DFT results

Within G0W0 with spin-orbit coupling, LuYO2(O2) [Cm] is found to have a calculated VBM–CBM gap of 6.4 eV.
Within r2SCAN, Rh2Ge3O9 [C2/c] is found to have an average volume per atom of 10 Å^3/atom.
CsPt3Ga4 [P4/mmm] was studied in r2SCAN+rVV10, where its average volume per atom equals 22 Å^3/atom.
The (10-10) surface of TaP [P63/mmc] was studied in r2SCAN, where its work function φ equals 4.5 eV.
Within r2SCAN+rVV10, Zn₁₅RhTe₁₆ [I4̄3m, no. 217] is found to have a ρ_calc of 5.78 g cm⁻³, an energy above the lowest-energy combination of other phases of 57 meV per atom and a cohesive energy of the solid of 2.69 eV atom⁻¹.
The (116) surface plane of CrW₂N₃ [Cmcm, no. 63] was studied in r2SCAN, where its work function φ equals 4.1 eV.
Within r2SCAN+rVV10, silicon monoselenide (SiSe) [Cmc2₁, no. 36] is found to have an energy above the lowest-energy combination of other phases of 47 meV per atom.
Within a Pourbaix diagram (r2SCAN, with tabulated energies of ions and oxides), Ni₃Cd₂Sn [Fmm2, no. 42] (pH: 5) is found to have an aqueous decomposition free energy ΔG_pbx at 0 V and pH 5 of 0.35 eV atom⁻¹, an atomic fraction lost to dissolution or gas evolution at pH 5 and 0 V (excluding O and H) of 83 % and a PBR based on oxygen-containing solid products (pH 5, 0 V) of 0.4.